{"formula": "calcium thioaluminate", "sg": "R-3m", "case": "[1-100]–[0001] shear strain: +4.5%", "xc": "HSE06+D3", "computed band gap [eV]": 2.8, "expt.": "CaAl2S4 (Fddd): optical gap = 4.83 eV (at 13 K, by optical absorption, on a single crystal)"}
{"formula": "Ag4 Al1 Ti1", "sg": "Cmmm", "xc": "HSE06", "computed band gap [eV]": 0.0}
{"formula": "δ-tungsten mononitride", "case": "[1-100]–[11-20] shear strain: +1.8%", "xc": "r²SCAN+rVV10", "computed band gap [eV]": 0.0}
{"formula": "Au4 K4 S3 Se1", "sg": "Pm", "xc": "GW (G0W0 from HSE06)", "computed band gap [eV]": 3.6}
{"formula": "Mg1 S4 Te1 Zn4", "sg": "R3m", "xc": "HSE06", "computed band gap [eV]": 1.3}
{"formula": "C2 Ta1 Ti1", "sg": "R3m", "xc": "LDA", "computed band gap [eV]": 0.0}
{"formula": "famatinite Cu3SbS4", "sg": "I-42m", "case": "biaxial ε_∥ = +1.6%, (100) plane", "xc": "HSE06", "remark": "doubtful", "computed band gap [eV]": 0.7, "expt.": "unstrained Cu3SbS4 (famatinite, I-42m): band gap = 0.74 eV (298 K)"}
{"formula": "C2 Mg1 Sb2", "sg": "P-3m1", "xc": "LDA", "remark": "doubtful: the gap is so narrow that the bands may be crossed or inverted", "computed band gap [eV]": 0.0}
{"formula": "Br3 Ca1 I1 K2", "sg": "Cm", "xc": "SCAN", "computed band gap [eV]": 4.2}
{"formula": "ordered Mg0.5Cd0.5S", "sg": "P4/mmm", "xc": "HSEsol", "computed band gap [eV]": 1.1}
{"formula": "Bi1 Sb1 Zr2", "sg": "R3m", "case": "ε_[0001] = -0.75%, uniaxial", "xc": "r²SCAN+SOC", "computed band gap [eV]": 0.0}
{"formula": "titanium mononitride", "sg": "R3m", "xc": "r²SCAN-L", "computed band gap [eV]": 0.0, "expt.": "TiN (rock-salt (B1), Fm-3m): band gap = 0 eV (a metal, no gap)"}
{"formula": "Cu2 S2 Se2 Si1 Zn1", "sg": "Fmm2", "case": "biaxial ε_∥ = -2%, (001) plane", "xc": "HSE06", "computed band gap [eV]": 2.1}
{"formula": "Br2 O1 Os1", "sg": "Immm", "xc": "HSE06+D3(BJ)", "computed band gap [eV]": 0.0}
{"formula": "Rh6CuNiAl4", "sg": "I4/mmm", "case": "-1.5% biaxial strain in the (100) plane", "xc": "r²SCAN", "computed band gap [eV]": 0.0}
{"formula": "Ag5 Pd1", "sg": "P-62m", "case": "with the lattice vectors of Ag5In", "xc": "r²SCAN", "computed band gap [eV]": 0.0}
{"formula": "Rb2PdOSe", "sg": "Imm2", "case": "+1.8% shear strain between [010] and [001]", "xc": "HSE06", "computed band gap [eV]": 2.2}
{"formula": "MgHgSn2As3P", "sg": "P1", "xc": "HISS", "computed band gap [eV]": 1.0}
{"formula": "Ag2 Ge1 Mg1 Se4", "sg": "I-42m", "case": "with the lattice vectors of MgAg2SnSe4", "xc": "TASK", "computed band gap [eV]": 1.1}
{"formula": "Mg3Cu2In", "sg": "P4/mmm", "case": "on the lattice of Mg3Au2In", "xc": "HSE06", "computed band gap [eV]": 0.0}
{"formula": "C1 N2 Ta6", "sg": "P-31m", "xc": "LDA", "computed band gap [eV]": 0.0}
{"formula": "La1 O2", "sg": "I4/mmm", "case": "with the lattice vectors of LaN2", "xc": "PBEsol", "computed band gap [eV]": 0.0}
{"formula": "V2Pt3", "sg": "I4/mmm", "xc": "vdW-DF3-opt2", "computed band gap [eV]": 0.0}
{"formula": "ordered Mg0.5Hg0.5Te", "sg": "P3m1", "case": "pressure: 3 GPa", "xc": "HSE06", "computed band gap [eV]": 1.2}